At the r²SCAN+rVV10+SOC level, Cd8Ge (I4/mmm) shows an electronic density of states near the Fermi level (within about 0.2 eV) of 0.272 states/eV per atom.
At the r²SCAN+D3(BJ) level, TaV2S3Se3 (Cm) shows an electronic density of states near the Fermi level (within about 0.2 eV) of 0.185 states/eV per atom, a near-EF spin polarization of -52.04 % and a largest atomic spin magnetic moment of 1.241 μB.
At the rMS-RPBEl level, ordered Tl₂Se₂.₅Te₀.₅ (I4/m) shows an electronic density of states near the Fermi level (within about 0.2 eV) of 0.492 states/eV per atom.
At the LDA level, manganese monogermanide (Pm3̄m) shows an electronic density of states near the Fermi level (within about 0.2 eV) of 1.165 states/eV per atom, a ⟨vF⟩ of 2.773 10⁵ m/s, a near-EF spin polarization of -41.67 % and a largest atomic spin magnetic moment of 0.712 μB. Measurements on MnGe (B20 cubic, P213) find an ordered moment of 1.83 μB (for Mn, 10 K, neutron powder diffraction).
At the rev-vdW-DF2 level, calcium nickel silicide (CaNiSi₂) (P6₃/mmc) (+1% uniaxial strain along [0001]) shows an electronic density of states near the Fermi level (within about 0.2 eV) of 0.312 states/eV per atom.
According to optB88-vdW, Mg₄ZnGa intermetallic (P4/mmm) (-1.5% uniaxial strain along [100]) has an electronic density of states near the Fermi level (within about 0.2 eV) of 0.386 states/eV per atom.
According to vdW-DF-C09, Au₅Ag₄Bi intermetallic (P3m1) (on the lattice of Au5In4Bi) has an electronic density of states near the Fermi level (within about 0.2 eV) of 0.402 states/eV per atom.
According to HSEsol, Gd2Co2B3C (P1) (at 3 GPa) has an electronic density of states near the Fermi level (within about 0.2 eV) of 0.270 states/eV per atom, a near-EF spin polarization of 8.34 % and a largest atomic spin magnetic moment of 7.023 μB.
At the r²SCAN+D3(BJ)-ATM level, ε-Ag3Sn (Pmmn) (+3% shear strain between [010] and [001]) shows an electronic density of states near the Fermi level (within about 0.2 eV) of 0.265 states/eV per atom, a strain energy per atom of 1.475 meV per atom and a σ_shear of 0.859 GPa.
At the PBEsol level, AsCuHfSi (P4/nmm) (+1.5% shear strain between [001] and [100]) shows an electronic density of states near the Fermi level (within about 0.2 eV) of 0.177 states/eV per atom, a strain energy per atom of 0.890 meV per atom and a σ_shear of 1.248 GPa.
According to r²SCAN+rVV10, TiMn₂Fe₅ intermetallic (I4/mmm) (remark: doubtful) has an electronic density of states near the Fermi level (within about 0.2 eV) of 0.766 states/eV per atom, a near-EF spin polarization of -47.17 % and a largest atomic spin magnetic moment of 3.602 μB.
At the LAK level, Ru₆CoCu intermetallic (Pm3̄) shows an electronic density of states near the Fermi level (within about 0.2 eV) of 1.060 states/eV per atom, a near-EF spin polarization of 2.25 % and a largest atomic spin magnetic moment of 2.083 μB.